Crystal & Space group & System & Method & Remark & Result & experiment \\
\hline
MgZnO2 & R-3m & -3% biaxial strain in the (0001) plane & r2SCAN & - & calculated band gap 3.55 eV & Mg0.5Zn0.5O (alloy): band gap = 4.5 eV (film, metastable solid solution) \\
InAlBi2 & R-3m & - & PET-OMAD-S (machine-learned potential) & - & lowest optical phonon at the zone centre (negative if imaginary) 49.69 cm⁻¹ & - \\
AlLaO$_3$ & P3m1 & - & LAK & - & calculated band gap 2.82 eV & AlLaO3 (perovskite, R-3c): band gap = 5.6 eV \\
SnGe2SiO8 & P3 & - & PBE & - & calculated smallest direct gap 3.022 eV & - \\
LaPdFeGe2 & F222 & - & PET-OMat-S (machine-learned potential) & - & volume 19.1 Å³/atom & - \\
HfSSe & - & free-standing 2D crystal, uniaxially strained by +1.6% along a shortest lattice vector & HSE06@PBE & - & calculated band gap 1.56 eV & - \\
rock-salt CaTe & Fm-3m & -1% uniaxial deformation along [001] & r2SCAN & without LO-TO splitting & top optical phonon 173 cm-1 & - \\
LaMnSi2 & Cmcm & -2% biaxial strain in the (100) plane & PBEsol & - & density of states within about 0.2 eV of the Fermi level 0.465 states/eV per atom; spin polarisation near the Fermi level -24.01 %; largest spin moment on one atom 1.783 μB; energy relative to the unstrained cell 9.342 meV/atom; mean in-plane stress, positive in tension -4.169 GPa & LaMnSi2 (Cmcm): ordered moment = 2.07 μB (for Mn, give or take 0.19, at 2 K, by neutron diffraction, on a powder) \\